When MgSiO3 [Cm, No. 8] (pressurized to 10 GPa) is calculated with rigid-ion Morse (force field), the atomic volume is 9.5 Å³/atom. When MgSiO3 (Pbca) at ambient pressure is measured, the volume is 10.41 Å³/atom (diffraction).

When WC-type ZrTe is calculated with SCAN, the calculated band gap is 0.00 eV.

We ran SevenNet-0+D3(BJ) (machine-learned potential) on Ba2LaNbO6 [C2/m, No. 12] (remark: without LO-TO splitting) and found that its top zone-centre optical mode is 735 cm-1.

When Ta7W [Im-3m, No. 229] (+4.5% (001) biaxial strain, out-of-plane dimension fixed) is calculated with EAM (force field), the energy difference ΔE with respect to the unstrained lattice is 90.54 meV/atom and the average in-plane normal stress (+ tensile, − compressive) is 16.56 GPa.

We ran DFT (PBEsol) on Sb2RuAlO6 [C2/m, No. 12] and found that its atomic volume is 11.6 Å³/atom.

When MoPtNi [Imm2] (+1% uniaxial strain along [001]) is calculated with DFT (PBEsol), the mean density of states in a window of roughly ±0.2 eV centred on EF is 0.669 states/eV per atom, the average band velocity magnitude at EF is 4.201 10⁵ m/s, the energy difference ΔE with respect to the unstrained lattice is 1.280 meV/atom and the uniaxial stress (tension positive) is 3.222 GPa.

We ran DFT (PBEsol) on LiInO2 [I41/amd] (+2.4% biaxial strain in the (001) plane, other dimensions held) and found that its calculated band gap is 1.84 eV. As measured, unstrained LiInO2 (tetragonal, I41/amd) has a band gap of 4.0 eV (powder, UV-vis diffuse reflectance).

When perovskite Ti3AlN (pressurized to 6 GPa) is calculated with DFT (PBEsol), the lattice constant a is 4.043 Å, the volumetric mass density is 4.638 g/cm^3, the mean nearest-neighbour distance is 2.189 Å, the minimum distance from Al to its nearest neighbors is 2.859 Å, the longest Al bond length in the first coordination shell is 2.859 Å and the dilatation ΔV/V is -3.187 %. When Ti3AlN (Pm-3m) at ambient pressure is measured, a = 4.112 Å (powder).

When ZrPtSe4 [P-3m1, No. 164] (-3% [11-20] uniaxial strain, lateral dimensions fixed) is calculated with PBE+D3(BJ), the mean density of states in a window of roughly ±0.2 eV centred on EF is 0.185 states/eV per atom, the energy difference ΔE with respect to the unstrained lattice is 8.820 meV/atom and the uniaxial stress (tension positive) is -4.248 GPa.

When YSiGeNbS8 [I-4m2, No. 119] (-2% equibiaxial strain in (001)) is calculated with DFT (LDA), the calculated minimum direct band gap is 0.849 eV.

When simple cubic Sn is calculated with DFT (PBE), the modulus of rigidity (Hill average) is 12.31 GPa, the E_VRH is 33.97 GPa, the second-order elastic constant C11 is 110.0 GPa, the second-order elastic constant C12 is 15.79 GPa and the second-order elastic constant C44 is 2.61 GPa. Experimentally, Sn (I41/amd) has a shear modulus of 18.4 GPa (cast) and a Young's modulus of 49.9 GPa (cast).

When SrCaHf2O6 [I-42m, No. 121] is calculated with DFT (r2SCAN), the calculated band gap is 4.78 eV.

We ran DFT (PBEsol) on ScInN2 [R-3m, No. 166] (+3% equibiaxial strain in (11-20)) and found that its calculated minimum direct band gap is 1.968 eV.

When zinc-blende InSb [F-43m] is calculated with PET-MAD-S 1.6 (machine-learned potential), the atomic volume is 35.0 Å³/atom. Experiment gives it a volume of 33.85 Å³/atom (diffraction).

When Cd4SSeTe2 [Pm, No. 6] (+2.4% (001) biaxial strain, out-of-plane dimension fixed) is calculated with DFT (PBEsol), the energy difference ΔE with respect to the unstrained lattice is 9.815 meV/atom and the average in-plane normal stress (+ tensile, − compressive) is 2.265 GPa.

We ran DFT (PBEsol) on Fe3Ni3AlSb [Amm2, No. 38] (-1.5% equibiaxial strain in (001)) and found that its atomic volume is 11.8 Å³/atom.

We ran rVV10 on WMo3Se2Te6 [Imm2] and found that its lattice constant a is 3.536 Å, its lattice parameter b is 28.18 Å, its lattice parameter c is 6.114 Å, its volumetric mass density is 7.607 g/cm^3, its mean nearest-neighbour distance is 2.702 Å and its minimum distance from W to its nearest neighbors is 2.752 Å.

When Zn2NBr [P3m1] is calculated with PET-OMAD-S+D3(BJ) (machine-learned potential), the modulus of rigidity (Hill average) is 13.59 GPa, the E_VRH is 37.81 GPa, the second-order elastic constant C11 is 140.4 GPa, the second-order elastic constant C12 is 73.29 GPa, the second-order elastic constant C13 is 17.19 GPa and the second-order elastic constant C33 is 75.83 GPa.

When SnV4Ge5 [Imm2] is calculated with DFT (PBEsol), the atomic volume is 17.1 Å³/atom.

When GeSiN2O [Cc, No. 9] (+1.5% equibiaxial strain in (100)) is calculated with PBE0@PBE, the calculated minimum direct band gap is 5.757 eV.

When WMoS4 [P-6m2] (-1% uniaxial strain along [1-100]) is calculated with PBE0@PBE, the calculated minimum direct band gap is 2.977 eV. Experimentally, unstrained Mo0.5W0.5S2 (alloy, 2H, P63/mmc) has a smallest direct gap of 1.94 eV (80 K, reflectance spectroscopy).

When Sr3Ti2SnO9 [P4/mmm, No. 123] is calculated with DFT (PBEsol), the calculated minimum direct band gap is 2.263 eV.

We ran DFT (LDA) on cubic perovskite CsPbF3 (-2% equibiaxial strain in (001)) and found that its energy difference ΔE with respect to the unstrained lattice is 8.773 meV/atom and its average in-plane normal stress (+ tensile, − compressive) is -3.146 GPa.

We ran PBE+SOC on SrInSi2 [P4/mmm, No. 123] (pressurized to 0.5 GPa) (remark: doubtful) and found that its average band velocity magnitude at EF is 7.383 10⁵ m/s.